Simulation summary

When Ca2MgSi2O7 [P-421m] is calculated with r2SCAN+D4, the static dielectric constant is 10.4. In experiments on it, the static permittivity is 11.83 (in the basal plane, two-terminal capacitance at 1 MHz).
When Al₂W₃O₁₂ (aluminum tungstate) [Pbcn] is calculated with HSE (remark: the highest of several in any direction), the LO phonon at Γ is 1075 cm⁻¹.
We ran revPBE on corundum-type titanium sesquioxide and found that its spin moment of Ti is 0.00 μB.
We ran rev-vdW-DF2 on CeVO₄ (cerium orthovanadate) [I4₁/amd] and found that its volume is 14.4 Å³ per atom. Measurements on it find a volume of 14.73 Å³/atom (diffraction).
When MnP-type platinum silicide is calculated with optB86b-vdW, the lattice constant a is 5.649 Å, the lattice constant b is 3.619 Å and the lattice constant c is 5.961 Å. In experiments on it, a = 5.577 Å (diffraction, on the paper's own axes).
When LiSrAl₃N₄ (strontium lithium nitridoaluminate) [P1̄] is calculated with MS2, the formation energy is -1.25 eV per atom.
When zinc-blende boron phosphide is calculated with revPBE+D3 (remark: without LO-TO splitting), the highest zone-center phonon is 838 cm⁻¹. When it is measured, the highest zone-centre phonon is 794 cm⁻¹ (zinc blende, 300 K, Raman scattering).
We ran r²SCAN on pyrite-type ruthenium(IV) oxide (remark: in its own antiferromagnetic order) and found that its magnetic moment is 0.00 μB per atom.
When PdPb₂ [I4/mcm] is calculated with RPBE, the formation energy is -0.19 eV per atom.
We ran r2SCAN0 on vacancy-ordered double perovskite cesium tin(IV) bromide [Fm3̄m] and found that its lattice constant a is 10.956 Å. Measurements on it find a = 10.77 Å (powder, diffraction).
We ran optB86b-vdW on Mn5Si3-type pentatitanium trisilicide and found that its spin moment of Ti is 0.00 μB.
When InF₃ (indium(III) fluoride) [R3̄c] is calculated with revPBE+D3, the lattice constant a is 5.347 Å and the lattice constant c is 14.809 Å. Measurements on InF3 (R-3c) find a = 5.419, c = 14.43 Å (VF3 type).
We ran RPBE on ε-iron monosilicide [P2₁3] and found that its spin moment of Fe is 0.00 μB.
We ran AM05 on NdAlGe [I41md] and found that its longitudinal speed of sound is 5.12 km/s, its transverse speed of sound is 3.08 km/s and its Debye temperature is 363 K.
When demicheleite-(I) (BiSI) [Pnma] is calculated with HSEsol, the volume is 30.3 Å³ per atom. In experiments on it, the volume is 29.62 Å³/atom (diffraction).
When A15 Zr₃Au (on the r2SCAN structure) is calculated with RPA, the cohesive energy is 5.60 eV per atom.
We ran r2SCAN-L on zinc-blende AlAs [F-43m] and found that its formation energy is -0.60 eV per atom. As measured, it has a formation enthalpy of -116.32 kJ/mol (298.15 K).
We ran HSE06+D3 on Ca₂Fe₂O₅ (dicalcium ferrite) [Pnma] and found that its volume is 12.1 Å³ per atom. Experiment gives it a volume of 12.40 Å³/atom (diffraction).
We ran r²SCAN on Tl₂Te (dithallium telluride) [C2/c] and found that its volume is 34.9 Å³ per atom. In experiments on Tl2Te (C2/c), the volume is 32.68 Å³/atom (293 K, diffraction).
When rock-salt potassium fluoride is calculated with optB88-vdW, the elastic constant C33 is 79.6 GPa, the elastic constant C44 is 12.5 GPa and the elastic constant C66 is 12.5 GPa. In experiments on it, the C44 is 12.5 GPa (single crystal, 300 K).
We ran GGA-PBEsol on K₄Ge(P₂S₆)₂ [C2/c] and found that its formation energy is -0.68 eV per atom.
When MgCu2-type ZrFe₂ is calculated with GGA-PBE, the spin moment of Zr is 0.41 μB and the spin moment of Fe is 1.89 μB. Experiment gives it an ordered moment of 0.32 μB (for Zr, opposite to the moments of iron, at 4.2 K, by polarised neutron diffraction, on a single crystal) and an ordered moment of 2.11 μB (single crystal, for Fe, 4.2 K, polarized and unpolarized neutron diffraction).
We ran CAM-B3LYP on tetragonal silver thiogallate (on the r2SCAN structure) and found that its computed least direct gap is 4.94 eV. In experiments on AgGaS2 (I-42d), the band gap is 2.73 eV (direct).
We ran PBE0 on hexagonal Mn3Ge [P63/mmc] and found that its volume is 16.3 Å³ per atom.
When titanium tin carbide MAX phase is calculated with GGA-PBEsol, the elastic constant C33 is 278 GPa, the elastic constant C44 is 106 GPa and the elastic constant C66 is 97.5 GPa.
We ran DFT-LDA on BaTi₄O₉ (barium tetratitanate) [Pmmn] (remark: of the electrons alone, at long wavelengths) and found that its refractive index is 2.41 and its birefringence is 0.0883. Experiment gives it a refractive index of 2.41 (orthorhombic, at 589 nm, middle principal value).
When Fe2MnSi [Fm-3m] is calculated with BLYP, the formation energy is -0.17 eV per atom.
When rock-salt KBr [Fm-3m] is calculated with optB86b-vdW, the computed least direct gap is 4.40 eV. Measurements on it find a band gap of 7.4 eV (rock salt, mostly low-temperature values).
We ran BEEF-vdW on LiSn₂As₂ [R3̄m] and found that its lattice constant a is 4.074 Å and its lattice constant c is 26.040 Å.
When RbCaF₃ (rubidium calcium fluoride) [Pm3̄m] is calculated with HSE, the computed band gap is 8.57 eV. Experiment gives it a band gap of 10.9 eV.
We ran r2SCAN+rVV10 on orthorhombic perovskite samarium scandate and found that its static dielectric constant is 22.9. Experiment gives it a static permittivity of 18 (perovskite, single crystal).
We ran BLYP on wurtzite gallium(III) nitride (remark: without LO-TO splitting) and found that its highest zone-center phonon is 637 cm⁻¹. As measured, it has a highest zone-centre phonon of 692 cm⁻¹ (300 K, inelastic x-ray scattering).